MgZnTe2 in P3m1 by HSE06@PBE → computed band gap 2.38 eV
Pb2SnS2Te in Immm, biaxial ε_∥ = -1.5%, (001) plane by PBEsol → computed band gap 0.00 eV
TiTaSi4 in C2/m by WC → computed band gap 0.00 eV
RbLiTa2O6 in Pmm2, under uniaxial strain of +2% in the [100] direction by optB88-vdW → computed band gap 2.25 eV
CrTiCN in Cm, +3% equibiaxial strain in (001), other strain components zero by PBEsol → computed band gap 0.00 eV
ordered Ge0.25Si0.75O2 in Immm, shear strain of +3% between the [010] and [001] directions by AM05 → computed band gap 3.43 eV
MgBi2TiS6 in R3 by HSE06 → computed band gap 1.55 eV
Al3B5N8 in Cm, +1% uniaxial strain along [100] by HSE06@PBE → computed band gap 4.70 eV
Rb4PtPdC4 in P-3m1, in the unit cell of Cs4PtPdC4 by HSE06@PBE → computed band gap 2.10 eV
B2NP in P3m1 by GW (G0W0 from PBE) → computed band gap 1.14 eV
CsCu2I3 in Cmcm by PBEsol0 → computed band gap 3.75 eV
GaAlO3 in R32, R32 order with 29% unlike pairs by HSE06@PBE → computed band gap 5.78 eV [expt.: GaAlO3 (alloy, R-3c): band gap 6.45 eV (film, XPS energy-loss onset)]
ordered In0.8Al0.2P in R3m, under uniaxial strain of -1% in the [0001] direction by PBEsol → computed band gap 0.95 eV [expt.: In0.8Al0.2P (P63mc): band gap 1.8 eV (nanostructure, 300 K, broad cathodoluminescence peak assigned to the shell)]
Na3SbSeS3 in R3m, biaxial ε_∥ = -1.5%, (0001) plane by LDA → computed band gap 1.56 eV
CaAu2O4 in I41/a, on the lattice of SrAu2O4 by HSE06@PBE → computed band gap 3.19 eV
wurtzite ZnS in P6_3mc, uniaxial [11-20] strain of -3.6%, laterally clamped by PBE → computed band gap 2.28 eV [expt.: unstrained ZnS (2H, P63mc): band gap 3.91 eV (2 K, gap at Gamma)]
SnHgSeTe in Pmm2, +4.5% uniaxial strain along [010] by PBE+SOC → computed band gap 0.00 eV
Ta5NbRu6 in C2/m, at 6 GPa by PBEsol → computed band gap 0.00 eV
14H-SiC by PBEsol → computed band gap 1.70 eV [expt.: SiC (3C): band gap 2.3 eV (indirect; same value listed for 0 K and room temperature)]
TaWS2Se2 in P3m1, 2 GPa by r²SCAN → computed band gap 0.00 eV
Fe5B2Sn in I4/mcm by PBE → computed band gap 0.00 eV
WHf2SiO8 in P3m1 by r²SCAN → computed band gap 0.00 eV
ZrTiP2Cl2, sheet, +2% biaxial strain in its plane by r²SCAN → computed band gap 0.18 eV
NaCl-type CsCl by GLLB-SC → computed band gap 9.36 eV [expt.: CsCl (Pm-3m): band gap 8.3 eV]
AgHgPS3 in Cc by HSE06@PBE → computed band gap 1.94 eV
As2Sb2SeTe5 in Pm by GW (G0W0 from PBE) (remark: doubtful: the k-points may have missed a band edge, or a crossing of bands) → computed band gap 0.28 eV
ordered Zn0.875Cd0.125S in P3m1, in the unit cell of MgZn7S8 by PBE → computed band gap 1.94 eV
Ga4SeS3 in P-3m1, P-3m1 order with 17% unlike pairs by HSE06@PBE → computed band gap 2.05 eV
GeHfO4 in P21 by PBE0 → computed band gap 6.56 eV
InGaO3 in R32 by PBE0@PBE → computed band gap 3.57 eV [expt.: InGaO3 (β-Ga2O3 type, C2/m): band gap 3.3 eV (approximate)]
WTi2SnS8 in C2/m, under uniaxial strain of -1% in the [001] direction by MS2 → computed band gap 0.00 eV
YScSi2O7 in C2, biaxial ε_∥ = +1%, (010) plane by GW (G0W0 from PBEsol) → computed band gap 7.36 eV